Computed values

## YB6 (Pm-3m)
PBEsol results
mean atomic volume: 9.7 Å^3/atom

## KF (Fm-3m), +1% biaxial strain in the (001) plane
PBE0@PBE results
calculated direct band gap: 9.099 eV
observed: unstrained KF (rock-salt, Fm-3m): band gap = 11.0 eV (approximate)

## cubic LiIrGa₂ (Fm3̄m), external pressure of 12 GPa
LDA results
mean atomic volume: 12.3 Å^3/atom
observed: LiIrGa2 (Fm-3m) at ambient pressure: volume = 13.53 Å³/atom (diffraction)

## rutile SnO2 (P42/mnm), at 8 GPa
GW (G0W0@PBE) results
calculated direct band gap: 2.789 eV
observed: SnO2 (P42/mnm) at ambient pressure: band gap = 3.6 eV (300 K, optical)

## K (Im-3m), at 1 GPa
r2SCAN results
electron-phonon resistivity at 300 K: 2.0 μΩ cm
observed: K (Im-3m) at ambient pressure: resistivity = 6.15 μΩ cm (DC)

## zincblende beryllium sulfide (F4̄3m), uniaxially strained by -1.5% along [111]
PBEsol results
bulk modulus: 101 GPa
observed: unstrained BeS (F-43m): bulk modulus = 105 GPa

## tetragonal TiSi₃C₄ (P4̄m2), -2% biaxial strain parallel to (001)
PBEsol results
directionally averaged hole effective mass (harmonic mean): 0.626 m_e
G_VRH: 78.90 GPa
E_VRH: 212.0 GPa
c11: 473.2 GPa
c12: 47.15 GPa

## hexagonal Ru₂PtNi (P6̄m2)
PET-OMAD-S (machine-learned potential) results
mean atomic volume: 13.1 Å^3/atom

## rhombohedral CdCSe₃ (R3̄c)
PBEsol results
mean atomic volume: 22.9 Å^3/atom

## rhombohedral AgNCO (R3m)
LDA results
calculated direct band gap: 1.674 eV

## cubic cadmium sulfide (F4̄3m)
GW (G0W0@PBE) results
calculated direct band gap: 1.985 eV
observed: band gap = 2.42 eV (sphalerite, 298 K)

## tetragonal Ge₅Si (I4̄m2)
PET-OMAD-S (machine-learned potential) results
bulk modulus: 69 GPa

## cubic NiRuAl₂ (Fm3̄m)
PBE results
transverse sound velocity vt of the polycrystalline aggregate: 3.506 km s⁻¹
θD from the mean sound velocity: 497.7 K

## tetragonal InPS₄ (I4̄)
PBEsol results
ΔEf: -0.39 eV atom⁻¹

## tetragonal B₂NP (P4̄m2), uniaxially strained by +0.5% along [001]
PBEsol results
G_VRH: 213.6 GPa
E_VRH: 488.7 GPa
c11: 514.4 GPa
c12: 38.45 GPa
c13: 113.5 GPa

## α-magnesium antimonide, external pressure of 2 GPa
PBEsol results
unit-cell parameter a: 4.497 angstrom
length of lattice vector c: 7.080 angstrom
crystal density: 4.238 g/cm3
average nearest-neighbor distance ⟨dNN⟩: 2.842 angstrom
shortest Mg–neighbor distance in the first coordination shell: 2.794 angstrom
longest Mg–neighbour distance in the first coordination sphere: 3.200 angstrom
observed: Mg3Sb2 (P-3m1) at ambient pressure: density = 4.088 g/cm³ (298 K); Mg3Sb2 (hexagonal, P-3m1) at ambient pressure: a = 4.582, c = 7.244 Å